Computed values

## γ-TiCu, +2.4% biaxial (100) strain at constant perpendicular cell length
WC results
DOS within ~0.2 eV of E_F: 0.654 states/eV per atom
mean Fermi velocity ⟨v_F⟩: 3.693 10⁵ m/s

## RbK2I3 in P-3m1, trigonal
vdW-DF results
cell volume per atom: 48.6 Å^3/atom

## Cd4Zn3Se7 in R3m, rhombohedral
PET-OMat-S (machine-learned potential) results
cell volume per atom: 27.2 Å^3/atom

## W3Ir5 in Amm2, on the lattice of V3Ir5
MACE-MPA-0 (machine-learned potential) results
lowest zone-center optical phonon frequency (negative if imaginary): 111.1 cm-1

## CuAuIn2 in P4/mmm, at 10 GPa
r2SCAN-L results
DOS within ~0.2 eV of E_F: 0.281 states/eV per atom

## TiAlTa2C4 in P2/m, monoclinic
HSE06 results
formation energy from the elements: -0.57 eV/atom

## trirutile-type MgTa2O6, -1.5% (001) biaxial strain
r2SCAN results
cell volume per atom: 11.2 Å^3/atom
observed: unstrained MgTa2O6 (P42/mnm): volume 11.38 Å³/atom (diffraction)

## CaPtZn2 in P4/mmm, tetragonal
HSE06 results
cell volume per atom: 18.5 Å^3/atom

## AlInGaBAs4 in Pm, monoclinic
PET-MAD-S 1.6 (machine-learned potential) results
formation energy from the elements: -0.23 eV/atom

## α-PbO2-type GeO2
rigid-ion Morse (force field) results
cell volume per atom: 9.3 Å^3/atom
observed: GeO2 (P42/mnm): volume 9.21 Å³/atom (diffraction)

## ordered Ge0.75Sn0.25O2 in P2/m, monoclinic
r2SCAN results
computed band gap E_g: 2.01 eV

## Ir2CuPt in Fm-3m, cubic
HSE06 results
DOS within ~0.2 eV of E_F: 0.945 states/eV per atom
mean Fermi velocity ⟨v_F⟩: 2.698 10⁵ m/s